We ran vdW-DF-cx on dhcp lanthanum and found that its cell length a is 3.659 Å and its lattice parameter c is 11.696 Å. When La (P63/mmc) is measured, a = 3.77 Å (hcp).
We ran rev-vdW-DF2 on ferruccite (NaBF4) (space group Cmcm) and found that its cell length a is 6.832 Å, its lattice parameter b is 6.170 Å and its lattice parameter c is 6.837 Å. In the lab, it shows a = 6.842, b = 6.272, c = 6.795 Å (293 K, synchrotron powder XRD, on the paper's own axes).